[r2SCAN+U] triclinic Ge2 Ni1 O7 Si1 [No. 1] (remark: the magnetic order is undecided): largest atomic moment = 1.71 μB, magnetisation = 0.00 T, lead of parallel spins over the best other order = 0.0 meV per magnetic atom
[r2SCAN] tetragonal intermetallic Fe₃Pt [No. 123]: largest atomic moment = 3.13 μB, magnetisation = 2.07 T, size of the spin polarisation at Fermi level = 55 %, lead of parallel spins over the best other order = 142 meV per magnetic atom; vs experiment: Fe3Pt (Cu3Au (L1_2) type, ordered, Pm-3m): saturation moment per atom 2.2 μB (extrapolated to 0 K, magnetization); Fe3Pt (Pm-3m): ordered moment 2.7 μB (for Fe)
[r2SCAN] orthorhombic intermetallic MnCo₃ [No. 65]: largest atomic moment = 3.40 μB, magnetisation = 2.30 T, size of the spin polarisation at Fermi level = 45 %, lead of parallel spins over the best other order = 255 meV per magnetic atom; vs experiment: Co0.75Mn0.25 (alloy, Fm-3m): ordered moment 0.6 μB (for Co, average moment), saturation moment per atom 0.5 μB (magnetisation)
[r2SCAN+U] triclinic calcium iron vanadium oxide Ca₄FeV₃O₁₂ [No. 2]: largest atomic moment = 3.92 μB, magnetisation = 0.00 T, lead of parallel spins over the best other order = -10.4 meV per magnetic atom
[r2SCAN] Y2InN [Cmcm] (remark: the magnetic order is undecided): largest atomic moment = 0.09 μB, magnetisation = 0.09 T, size of the spin polarisation at Fermi level = 4 %
[r2SCAN+U+rVV10] triclinic C1 F11 Fe1 O3 Sb2 [No. 1]: largest atomic moment = 3.83 μB, magnetisation = 0.00 T, lead of parallel spins over the best other order = -4 meV per magnetic atom
[r2SCAN] CsCl-type VRu: largest atomic moment = 0.92 μB, lead of parallel spins over the best other order = 27.7 meV per magnetic atom
[r2SCAN] BaAcH4 [P4/mmm] (remark: the magnetic order is undecided): largest atomic moment = 0.02 μB, magnetisation = 0.03 T, size of the spin polarisation at Fermi level = 11 %
[r2SCAN] rhombohedral indium chromium sulfide InCrS₃ [No. 148] (remark: the magnetic order is undecided): largest atomic moment = 2.76 μB, magnetisation = 0.36 T, lead of parallel spins over the best other order = 6 meV per magnetic atom
[r2SCAN] tetragonal lithium nickel oxide LiNi₄O₅ [No. 87]: largest atomic moment = 1.49 μB, magnetisation = 0.00 T, size of the spin polarisation at Fermi level = 0.00 %, lead of parallel spins over the best other order = -42 meV per magnetic atom
[r2SCAN] orthorhombic iron antimonide FeSb₂ [No. 58]: largest atomic moment = 2.03 μB, magnetisation = 0.00 T, size of the spin polarisation at Fermi level = 0.00 %
[r2SCAN+rVV10] ZnCoS2 [P-4m2]: largest atomic moment = 2.22 μB, magnetisation = 0.00 T, lead of parallel spins over the best other order = -172 meV per magnetic atom
[r2SCAN+U+rVV10] orthorhombic nickel gallium aluminum oxide NiGaAlO₄ [No. 74]: largest atomic moment = 1.67 μB, magnetisation = 0.00 T, lead of parallel spins over the best other order = -7 meV per magnetic atom
[r2SCAN] cubic scandium silver nitride Sc₃AgN [No. 221]: largest atomic moment = 0.14 μB, magnetisation = 0.16 T, size of the spin polarisation at Fermi level = 62 %, lead of parallel spins over the best other order = 19 meV per magnetic atom
[r2SCAN] Y3MnNi8 [R3m]: largest atomic moment = 4.12 μB, magnetisation = 0.37 T, size of the spin polarisation at Fermi level = 47 %, lead of parallel spins over the best other order = 17 meV per magnetic atom
[r2SCAN+U] trigonal cesium molybdenum oxide CsMo₃O₈ [No. 164]: largest atomic moment = 1.65 μB, magnetisation = 0.00 T, lead of parallel spins over the best other order = -10 meV per magnetic atom